DFT results

crystal, space group, case, functional, remark, result, expt.
CdMnTe2, "P-3m1, #164", -, PBEsol, not the ground state, magnetization M 1.22 μB/atom, -
Rh2O3, R-3c, "(0001) surface, 14.0 Å film", PBE, -, calculated direct band gap 0.466 eV, "bulk Rh2O3 (III, Pbca): band gap = 1.2 eV"
Ge2N2O, Cmc21, "(010) surface, 5.8 Å film", PBE, -, γ_surf 1.45 J m⁻², -
SSeZr, "P3m1, #156", -, HSE06@PBE, -, calculated direct band gap 2.328 eV, -
La2Ni2In, P4/mbm, "(100) surface, 11.3 Å film", r2SCAN, -, mean nearest-neighbor separation 2.692 Å; slab thickness between the outermost nuclei 10.30 Å; min. internuclear distance 2.426 Å, -
MgCdSnGeO6, R3, -, r2SCAN0, doubtful: it includes the strain energy of another functional's geometry, ΔE_mix vs. R3 MgCdSn2O6 and R3 MgCdGe2O6 14.33 meV/atom, -
ordered Ge0.75Si0.25, "R-3m, #166", +1% biaxial strain in the (0001) plane ({111} of the parent cubic lattice), PBE, -, lattice constant a 4.057 Å; c-axis lattice parameter 39.17 Å, -
ScAl5N6, Cm, "neutral N vacancy (site 1 of 6), 36-atom cell", PBEsol, -, total spin moment ms of the cell 0.999 μ_B; max. atomic spin moment ms 0.223 μ_B, -
CMoNTa (11-20), "P3m1, #156", 7.3 Å slab, PBEsol, -, γ_surf 3.01 J m⁻², -
4H-Cu, P63/mmc, "(0001) surface, 6.2 Å film", PET-OMAD-S (machine-learned potential), -, γ_surf 1.64 J m⁻², Cu (Fm-3m): mean surface energy = 1.75 J/m² (in ultra high vacuum or helium)
3R-NbSe2, -, "isolated sheet, layer count 4", r2SCAN, -, E_vac − EF 5.73 eV, NbSe2 (P63/mmc): work function = 5.9 eV
AuCu2, P-3m1, "neutral Cu-on-Au antisite, 27-atom cell", PBE, -, electronic density of states near the Fermi level (within about 0.4 eV) 0.325 states/eV per atom, -
KLaO6Ti2, "Amm2, #38", "neutral oxygen-site vacancy (site 2 of 3), 40-atom simulation cell", PBEsol, -, average outward breathing displacement of the defect's nearest neighbours 0.059 Å; maximum change in position of a host atom 0.160 Å, -
CdNa2Si (110), "F-43m, #216", 4.9 Å slab, r2SCAN, doubtful, E_vac − EF 2.35 eV, -
ZnSnO3, C2/m, "(001) surface, 11.6 Å film", PBE, doubtful: it includes the strain energy of another functional's geometry, γ_surf 0.66 J m⁻², -
ordered W0.5Mo0.5Si2 (100), "C2/m, #12", 15.6 Å slab, PBE, -, electronic density of states near the Fermi level (within about 0.2 eV) 0.283 states/eV per atom, -
CoWMo2Si8, Immm, -, r2SCAN, doubtful: the cell and its end members may not have kept one structure, ΔE_mix vs. Cmmm WMoSi4 and Cmmm CoMoSi4 -3.979 meV/atom, -
corundum-type O3Ti2 (0001), "R-3c, #167", 9.3 Å slab, PBE, -, γ_surf 1.54 J m⁻², -
ordered Ga0.5Al0.5N, "R-3m, #166", -, PBEsol, -, lattice constant a 2.924 Å; c-axis lattice parameter 28.68 Å; density 5.852 g/cm3; mean nearest-neighbor separation 2.058 Å; min. internuclear distance 2.038 Å, -
epsilon-Au3In, -, -, PBEsol, -, lattice constant a 4.697 Å; unit-cell parameter b 5.902 Å; c-axis lattice parameter 5.146 Å; density 16.43 g/cm3; mean nearest-neighbor separation 2.899 Å; min. internuclear distance 2.898 Å, "a = 4.746, b = 5.864, c = 5.168 Å (diffraction, on the paper's own axes)"
wurtzite InN, "P63mc, #186", -, SevenNet-0 (machine-learned potential), -, mean atomic volume 16.1 Å³/atom, volume = 15.39 Å³/atom (diffraction)
CdPbTe2, "R3m, #160", -, PBE+D3, -, conduction-band effective mass 0.35 m_0, -
skippenite (Bi2Se2Te), -, "isolated sheet, layer count 2", HSE06@PBE, -, IP 5.89 eV, -
Be2Cd2Se3Te, "Pmm2, #25", -, PBE, -, lattice constant a 4.008 Å; unit-cell parameter b 8.114 Å; c-axis lattice parameter 6.001 Å; density 5.167 g/cm3; mean nearest-neighbor separation 2.410 Å; mean separation ⟨d⟩ between cadmium and its 4 closest neighbors 2.696 Å, -